| Compound | Symmetry | Case | Method | Result | experiment |
|---|---|---|---|---|---|
| orthorhombic HFeO2 | Pmn21 | +1.6% (001) biaxial strain | PBEsol | average volume per atom 7.0 Å³ per atom | unstrained HFeO2 (Cmc21): volume 9.31 Å³/atom (diffraction) |
| NiO | - | sheet, on the lattice of SnO | LDA+U | magnetic moment per atom 0.70 μB per atom | - |
| ordered ZrS1.5Se0.5 | - | free-standing 2D crystal, under an in-plane biaxial strain of +0.8% | HSE06 | VBM depth below vacuum 7.31 eV | - |
| CuAu-ordered AlGaAs2 | P-4m2 | -0.5% uniaxial strain along [100] | r2SCAN | strain energy 0.217 meV/atom; stress along the uniaxial loading direction (positive for tension) -0.610 GPa | - |
| hexagonal Ni | P63/mmc | P63/mmc before relaxation | LDA | DOS at the Fermi level 1.883 states/eV per atom; mean Fermi speed 2.032 10⁵ m/s; near-EF spin polarization -80.48 %; largest atomic spin magnetic moment 0.625 Bohr magnetons | Ni (fcc, Fm-3m): ordered moment 0.6 μB (for Ni, 0 K, neutron diffraction) |
| Nb4FeSi | P4/mcc | - | PBEsol | calculated band gap 0.00 eV | - |
| PbMg2SeTe2 | Imm2 | - | HSE06@PBE | calculated band gap 1.82 eV | - |
| rhombohedral ordered Sc0.8Al0.2N | R-3m | - | PBE | cell parameter a 3.142 angstrom; c-axis lattice parameter 38.32 angstrom; mass per unit volume 4.209 g/cm3; average nearest-neighbor distance 2.209 angstrom; smallest first-neighbour distance of aluminum 2.138 angstrom; first-shell Al bond distance (max.) 2.138 angstrom | - |